LDA gives S (space group P3_121, trigonal) a mean atomic volume of 20.8 Å3/atom. Experimentally, S (Fddd) has a volume of 26.15 Å³/atom (293 K, diffraction). r2SCAN predicts that the (010) surface of InAlP2 (space group Pmc21) (13.8 Å film) has a surface energy of 0.73 J/m2. r2SCAN+rVV10 gives Fe2Ni3Zn (space group Pmmm, orthorhombic) a density of electronic states g(E) within roughly 0.4 eV on either side of the Fermi level of 0.611 states/eV per atom, a degree of spin polarisation around E_F of -52.37 % and a maximum atom-resolved spin moment of 2.902 μB. PET-OMat-S (machine-learned potential) gives rammelsbergite (NiAs2) (space group Pnnm) a mean atomic volume of 16.6 Å3/atom. Measurements on it find a volume of 16.29 Å³/atom (diffraction). r2SCAN gives a neutral native phosphorus interstitial in GaAl2PAs2 (space group P3m1, trigonal) (supercell size: 24 atoms) a maximum atom-resolved spin moment of 0.159 μB. PBEsol predicts that the (010) surface of SiC (space group Cm) (5.8 Å film) has a surface energy of 0.46 J/m2. In experiments on SiC (hexagonal, P63mc), the mean surface energy is 3 J/m². PBEsol gives HfGeSn2O8 (space group I-4m2) an orientationally averaged effective hole mass (harmonic average) of 1.545 m_0. LDA predicts that a neutral vacancy on the aluminum sublattice (site 2 of 2) in GaAl2BAs4 (space group Cm, monoclinic) (relative to the pure elements, supercell of 32 atoms) (remark: doubtful: it includes the strain energy of another functional's geometry) has a defect formation energy of 2.88 eV. PBE gives the Ge2Si5C (100) surface (space group I-4, tetragonal) (10.5 Å thick) a surface energy of 1.33 J/m2. r2SCAN+rVV10+SOC predicts that ordered Zr0.75Ti0.25GeSi (space group C222, orthorhombic) (remark: doubtful: it includes the strain energy of another functional's geometry) has a ΔE_f of -0.52 eV/atom. PBEsol gives a neutral native gallium interstitial in ordered Ga0.75Al0.25As (space group R3m, rhombohedral) (supercell size: 32 atoms) a largest displacement magnitude among host-lattice atoms of 0.267 Å. PBE+D3(BJ) predicts that a neutral vacancy on the phosphorus sublattice (site 5 of 6) in InAl5P6 (space group P3m1, trigonal) (relative to the pure elements, supercell of 48 atoms) (remark: doubtful: it includes the strain energy of another functional's geometry) has a defect formation energy of 4.16 eV.